Computed values

hcp thulium by vdW-DF2 → bulk modulus 46 GPa [experimental value: bulk modulus 44.5 GPa (hexagonal)]
spinel zinc chromite by DFT-r2SCAN → bulk modulus 198 GPa [experimental value: bulk modulus 183.1 GPa (spinel)]
Ti2InC (P63/mmc) by vdW-DF-cx → bulk modulus 139 GPa [experimental value: bulk modulus 148 GPa (MAX phase)]
strontianite (strontium carbonate) by AM05 → bulk modulus 58 GPa [experimental value: bulk modulus 59 GPa (strontianite (aragonite type), single crystal, 298 K, adiabatic, from single-crystal stiffnesses, Brillouin spectroscopy)]
spinel zinc thiochromite (Fd-3m, no. 227) by BLYP → bulk modulus 76 GPa [experimental value: bulk modulus 96 GPa (300 K, synchrotron powder XRD in a diamond anvil cell with helium)]
cubic dimagnesium germanide by r2SCAN+D4 → bulk modulus 57 GPa [experimental value: bulk modulus 54.6 GPa (single crystal, from measured single-crystal elastic constants)]
CeNiC2 (cerium nickel carbide) (Amm2, no. 38) by PBE0 → bulk modulus 148 GPa
PdCrO2 (R-3m) by rVV10 → bulk modulus 169 GPa
hexagonal close-packed elemental ruthenium by DFT-r2SCAN → bulk modulus 340 GPa [experimental value: bulk modulus 320.8 GPa (hcp)]
MnSiO3 (P21/c) by vdW-DF-cx, Reuss's bound, as under hydrostatic pressure → bulk modulus 71 GPa [experimental value: bulk modulus 102 GPa (clinopyroxene P21/c)]
ZrSi2 (Cmcm) by SCAN → bulk modulus 131 GPa
chrysoberyl (beryllium aluminium oxide) by optB86b-vdW → bulk modulus 222 GPa [experimental value: bulk modulus 242 GPa (chrysoberyl, single crystal, isothermal, pressure derivative assumed 4, static compression)]
L12 scandium trialuminide by r2SCAN+D4 → bulk modulus 96 GPa [experimental value: bulk modulus 91.5 GPa (L12 ordered cubic, 298 K)]
CaB3O3(OH)5·4H2O (P21/c) by MS2 → bulk modulus 28 GPa
chalcopyrite ZnSiP2 (I-42d) by revPBE → bulk modulus 80 GPa [experimental value: bulk modulus 97.5 GPa (powder)]
DyVO4 (I41/amd) by rev-vdW-DF2 → bulk modulus 138 GPa [experimental value: bulk modulus 140 GPa (from the elastic constants)]